Calculations on the strontium calcium antimonide SrCaSb (I4/mmm) with vdW-DF2 yield an average volume per atom of 36.3 Å³ per atom.
Calculations on Sc2S2Se (Immm) with DFT (PBEsol) yield an average volume per atom of 22.0 Å³ per atom.
When Ca2P2O7 (P41) is measured, the volume is 12.27 Å³/atom (diffraction). With DFT (PBEsol), we obtain for calcium pyrophosphate (Ca2P2O7) (C2/m) an average volume per atom of 13.0 Å³ per atom.
Calculations on ordered ZrSiSe0.5S0.5 (P4mm) with SCAN+rVV10 yield an average volume per atom of 17.9 Å³ per atom.
With r2SCAN-L, we obtain for the Ba-Pt-Zn-Al compound BaPtZnAl2 (I4mm) an average volume per atom of 21.8 Å³ per atom.
Calculations on Mg4P6As12S (I-43m) with DFT (PBEsol) yield an average volume per atom of 25.6 Å³ per atom.
Measurements on HgF (I4/mmm) find a volume of 18.25 Å³/atom (diffraction). With DFT-LDA, we obtain for mercurous fluoride (HgF) (I4/mmm) an average volume per atom of 17.0 Å³ per atom.
Experiment gives KAuO2 (Pmmm) a volume of 15.75 Å³/atom (diffraction). Calculations on potassium aurate (KAuO2) (C2/m) with r2SCAN meta-GGA yield an average volume per atom of 16.7 Å³ per atom.
With HSE06 hybrid DFT, we obtain for the Ca-Au-Cd compound CaAuCd3 (I4mm) an average volume per atom of 24.6 Å³ per atom.
Calculations on Hf4CO3 (Pm-3m) with DFT (PBEsol) yield an average volume per atom of 11.7 Å³ per atom.
With DFT (PBEsol), we obtain for the francium rubidium hydride Fr2RbH3 (I4/mmm) an average volume per atom of 30.2 Å³ per atom.
When unstrained Rb2SnCl6 (Fm-3m) is measured, the volume is 28.94 Å³/atom (diffraction). Calculations on vacancy-ordered double perovskite rubidium hexachlorostannate (Fm-3m) (+2% uniaxial strain along [001]) with r2SCAN meta-GGA yield an average volume per atom of 29.5 Å³ per atom.
Calculations on In3SeS (P2/m) with r2SCAN+SOC yield an average volume per atom of 25.9 Å³ per atom.
With DFT (PBEsol), we obtain for the Ca-Ag-Mg compound CaAg5Mg (I-4m2) an average volume per atom of 19.2 Å³ per atom.
With r2SCAN meta-GGA, we obtain for the Fe-Ga compound Fe7Ga (Fm-3m) an average volume per atom of 12.2 Å³ per atom.
Calculations on the yttrium copper phosphide YCu3P2 (P-3m1) with PET-OMAD-S (machine-learned potential) yield an average volume per atom of 14.4 Å³ per atom.
With EAM (force field), we obtain for the Zr-Cu-Pd-Al compound Zr4CuPd3Al4 (P2/m) an average volume per atom of 17.7 Å³ per atom.
Calculations on ilmenite-type zinc metatitanate (R-3) with LDA+U yield an average volume per atom of 10.1 Å³ per atom.
With MS2, we obtain for ordered Cs0.5K0.5Br0.5I0.5 (R3m) an average volume per atom of 46.6 Å³ per atom.
With PET-OMAD-S (machine-learned potential), we obtain for the hafnium titanium carbide HfTi5C3 (P31m) an average volume per atom of 13.5 Å³ per atom.
Calculations on Pb4CGe3 (P3m1) with DFT (PBEsol) yield an average volume per atom of 26.6 Å³ per atom.
As measured, unstrained CaAuSb (P63/mmc) has a volume of 23.85 Å³/atom (diffraction). Calculations on CaAuSb (P63mc) (+1.2% uniaxial strain along [1-100]) with HSE06 hybrid DFT yield an average volume per atom of 25.2 Å³ per atom.
With SevenNet-l3i5 (machine-learned potential), we obtain for ordered Mg0.5Zn0.5Zr2 (P4/mmm) an average volume per atom of 21.8 Å³ per atom.
With r2SCAN+SOC, we obtain for TiGaSi (Cmcm) an average volume per atom of 14.9 Å³ per atom.
With DFT (PBEsol), we obtain for ordered In0.25Al0.75Sb (Pmm2) (-1.6% uniaxial strain along [100]) an average volume per atom of 30.2 Å³ per atom.
With DFT-LDA, we obtain for the titanium tungsten ruthenium carbide TiWRuC (P-6m2) an average volume per atom of 12.2 Å³ per atom.
Calculations on the Hf-Rh-Pd-Cu compound HfRhPdCu (Pmmm) with vdW-DF3-opt1 yield an average volume per atom of 14.7 Å³ per atom.
Calculations on the Y-Li-Cu compound Y3LiCu2 (P4/mmm) with PET-MAD-S 1.6 (machine-learned potential) yield an average volume per atom of 22.2 Å³ per atom.
Calculations on AgSi2P3 (Imm2) with r2SCAN meta-GGA yield an average volume per atom of 19.4 Å³ per atom.
With SevenNet-0 (machine-learned potential), we obtain for Nb3W3Mo3Mn2Fe (Imm2) an average volume per atom of 15.4 Å³ per atom.
With optPBE-vdW, we obtain for the Co-Ir-Ni-Cu compound CoIrNi2Cu8 (I4/mmm) an average volume per atom of 12.1 Å³ per atom.
Calculations on the V-Mo compound VMo (Fd-3m) with LAK yield an average volume per atom of 15.0 Å³ per atom.